Computed values

Sr2NCl in R-3m, No. 166 (-4.5% biaxial strain in the (0001) plane, other dimensions held) was studied in HSE06@PBE, where its calculated smallest direct gap equals 2.954 eV. Within DFT (PBEsol), Na2Zn2CSe in P4mm, No. 99 (+3% uniaxial strain along [110]) is found to have a lattice constant a of 3.876 Å, a lattice constant c of 7.102 Å, a density of 4.170 g/cm³, a mean distance to the nearest neighbour of 2.440 Å, a shortest distance from Se to its first shell of neighbours of 2.773 Å and a longest distance from Se to its first shell of neighbours of 2.880 Å. cubic perovskite PbTiO3 (started as Pmmm) was studied in DFT (PBE), where its energy relative to the Pm-3m structure equals 0.00 meV/atom. TaSb2VO10 in Amm2, No. 38 was studied in DFT (PBEsol), where its mean electron mass equals 0.48 m_e. Hf3Zr2N5 in Immm (-2% biaxial strain in the (100) plane) was studied in DFT (r2SCAN), where its density of states within about 0.2 eV of the Fermi level equals 0.276 states/eV per atom, its energy relative to the unstrained cell equals 16.79 meV/atom and its mean in-plane stress, positive in tension equals -11.84 GPa. TiZrS4 in P-3m1, No. 164 (+1.2% biaxial strain in the (0001) plane) was studied in CHGNet 0.3.0+D3(BJ) (machine-learned potential), where its volume equals 20.7 Å³/atom. SnPt2Sb2Te6 in R3m, No. 160 (-3% biaxial strain in the (0001) plane) was studied in rev-vdW-DF2, where its strain normal to the (0001) plane equals 4.198 %. Ga2AlN3 in P63mc, No. 186 was studied in DFT (PBE), where its hole mass (harmonic mean over directions) equals 0.558 m_e. Y6ScGaN8 in R-3m was studied in DFT (PBEsol) (remark: doubtful: the gap is so narrow that the bands may be inverted), where its mean electron mass equals 0.22 m_e. Within DFT (PBEsol), Ti4Al2CN in P-3m1, No. 164 (on the lattice of Zr4Al2CN) is found to have a mean distance to the nearest neighbour of 2.410 Å and a mean distance from the Ti site to its 3 nearest neighbours of 2.174 Å. Within DFT (PBEsol), GeSi15 in Amm2, No. 38 (-0.8% biaxial strain in the (010) plane) is found to have a volume of 20.1 Å³/atom. Within PBE+D3(BJ), rocksalt RbBr in Fm-3m, No. 225 is found to have a volume of 41.0 Å³/atom. Experiment gives it a volume of 40.65 Å³/atom (diffraction). Zn4SSe2Te in I-4, No. 82 was studied in PET-OMAD-S (machine-learned potential) (remark: without LO-TO splitting), where its top optical phonon equals 284 cm-1. InGa4Sb5 in R3m, No. 160 (-1% uniaxial strain along [0001]) was studied in PET-OMat-S (machine-learned potential), where its energy relative to the unstrained cell equals 0.772 meV/atom and its uniaxial stress, positive in tension equals -0.784 GPa. Within DFT (PBEsol), β-Ag3VO4 (at 4 GPa) is found to have a calculated band gap of 0.38 eV. Zn3SiTe in Pmmm, No. 47 was studied in DFT (LDA) (remark: without LO-TO splitting), where its top optical phonon equals 366 cm-1. Within DFT (PBEsol), CoPdNi2Ge4 in Pm, No. 6 is found to have a shortest distance from Pd to its first shell of neighbours of 2.408 Å and a longest distance from Pd to its first shell of neighbours of 2.858 Å. Within DFT (PBEsol), galena (PbS) (started as rocksalt) is found to have a lattice constant a of 5.903 Å, a density of 7.725 g/cm³, a mean distance to the nearest neighbour of 2.952 Å and a shortest distance from Pb to another atom of 2.952 Å. Measurements on it find a = 5.94 Å (300 K) and a density of 7.6 g/cm³ (galena). YbPd2Pb2 in I4/mmm (at 3 GPa) was studied in DFT (r2SCAN), where its volume equals 23.8 Å³/atom. Within PET-OMat-S (machine-learned potential), SnSiS4 in I-4, No. 82 is found to have an energy of formation of -0.50 eV/atom. PtCu2 in I4/mmm, No. 139 was studied in DFT (PBEsol), where its volume equals 12.6 Å³/atom. VMo4 in Fmmm, No. 69 (-4.5% uniaxial strain along [100]) was studied in DFT (PBE), where its lattice constant a equals 2.991 Å, its lattice constant b equals 4.506 Å, its lattice constant c equals 22.20 Å, its density equals 9.652 g/cm³, its mean distance to the nearest neighbour equals 2.648 Å and its shortest distance from Mo to its first shell of neighbours equals 2.611 Å. Within rev-vdW-DF2, ZrI4 in P-43m, No. 215 (+2% biaxial strain in the (001) plane) (remark: doubtful) is found to have a hole mass (harmonic mean over directions) of 1.267 m_e. HfZrN2 in P-6m2, No. 187 (-3% biaxial strain in the (11-20) plane) was studied in DFT (PBE), where its strain normal to the (11-20) plane equals 1.787 %.